At the DFT (r2SCAN) level, Eu3Pd2 in R-3 shows a magnetic moment per atom of 4.3 μB/atom.
At the DFT (r2SCAN) level, LiS2Sc in Cm shows a ρ_calc of 2.70 g/cm^3, an energy above the convex hull of competing phases of 17 meV atom⁻¹ and a cohesive energy per atom of 4.88 eV per atom.
At the derived from the RPA on formation and cohesion (on PBEsol's orbitals) level, YVB4 in Cmmm shows a −ΔH_f per unit mass (RPA) of 2.389 kJ/g.
According to DFT (r2SCAN), NaCr5S8 in P2/m has a largest local moment of 2.75 μ_B, a J_s of 0.41 T and an energy of the lowest non-ferromagnetic order relative to the ferromagnetic state of -12.9 meV per magnetic atom.
At the DFT (r2SCAN) level, LaIrBeH in P4/nmm shows a K_0 of 76 GPa.
At the r2SCAN+rVV10 level, CdTe in P4/nmm (no spin) shows a formation energy per atom of -0.4 eV per atom. In experiments on CdTe (zincblende, F-43m), the formation enthalpy is -22.1 kcal/mol.
According to hybrid DFT (HSE06), F9K3N2 in R32 has a calculated E_g^dir of 6.39 eV.
According to HSE06+D3, ClCu3I2 in C2/m has a calculated E_g^dir of 2.94 eV, a ρ_calc of 5.61 g/cm^3 and an energy above the convex hull of competing phases of 31 meV atom⁻¹.
At the hybrid DFT (HSE06) level, Cs3Rb4K2As3 in P-3m1 shows a calculated E_g^dir of 1.66 eV.
According to DFT (r2SCAN), As3CY5 in R3m (spin-restricted) has a ρ_calc of 5.15 g/cm^3, a cohesive energy per atom of 5.33 eV per atom and a density of states at the Fermi energy of 0.391 per eV per atom.
According to DFT (r2SCAN), Eu6O12Te in R-3 has a ρ_calc of 7.48 g/cm^3, an energy above the convex hull of competing phases of -61 meV atom⁻¹ and a cohesive energy per atom of 5.44 eV per atom.
According to DFT (r2SCAN), Mn2NaO4 in C2/m has a largest local moment of 3.82 μ_B, a J_s of 0.00 T and an energy of the lowest non-ferromagnetic order relative to the ferromagnetic state of -40 meV per magnetic atom.
According to DFT-PBE, TmS in Fm-3m has a formation energy per atom of -1.9 eV per atom.
At the hybrid DFT (HSE06) level, SrCaSbH in Cmcm shows a formation energy per atom of -1.0 eV per atom.
At the r2SCAN+rVV10 level, O4TaTi in C2/m shows a formation energy per atom of -3.2 eV per atom.
At the DFT (r2SCAN) level, zircon-type GeO4Th shows a shear modulus of 56 GPa and a Young's modulus (Y) of 152 GPa.
At the r2SCAN+rVV10 level, KFe2AuTe4 in P2 shows an average volume per atom of 32 Å3/atom.
At the hybrid DFT (HSE06) level, HgO3Ta in P-31m shows a calculated E_g^dir of 3.55 eV.
According to DFT (r2SCAN), B9Y in P-3m1 (spin-restricted) has an average volume per atom of 9 Å3/atom.
At the DFT-PBE level, double perovskite Cl6Cs2NaV shows a calculated E_gap of 0.2 eV. In the lab, it shows a band gap of 2.64 eV (optical absorption).
At the DFT-PBE level, Fe2MnGe in Fm-3m shows an average volume per atom of 12 Å3/atom.
According to DFT (r2SCAN), Bi2CdK in I4/mmm has a K_0 of 22 GPa.
At the r2SCAN+U level, MnO2 in P6_3/m shows a ρ_calc of 4.69 g/cm^3 and an energy above the convex hull of competing phases of 31 meV atom⁻¹. As measured, MnO2 (phase not stated) has a density of 5.03 g/cm³ (298 K).
At the DFT (r2SCAN) level, Co2VGe in Fm-3m shows an average volume per atom of 12 Å3/atom.
According to r2SCAN+D3, LuNO4 in Aem2 has an average volume per atom of 12 Å3/atom.
According to hybrid DFT (HSE06), Sr2LuTaO6 in C2/m has a calculated E_gap of 5.4 eV.
At the r2SCAN+rVV10 level, IrPb3Rb in P6_3/mmc shows a magnetic moment per atom of 0.0 μB/atom.
At the DFT (r2SCAN) level, Tl2Cu6Te7 in Immm shows a formation energy per atom of -0.1 eV per atom.
According to hybrid DFT (HSE06), Cs2Pt3Se4 in Fmmm has a calculated E_g^dir of 2.31 eV.
According to G0W0 from r2SCAN, B3HO5 in P2_1 has a calculated G0W0+SOC direct band gap of 11.08 eV and a calculated offset of the smallest direct gap above the band gap in G0W0 with SOC of 0.14 eV.
At the r2SCAN+DMFT on the frontier bands at 600 K level, O4TcY2 in Cmce (bands: r2scan, kelvin: 600) shows an instantaneous m_loc along one axis (DMFT, frontier bands) of 2.92 μ_B.
At the hybrid DFT (HSE06) level, AgAuBr4 in P21/c shows a calculated E_gap of 1.1 eV.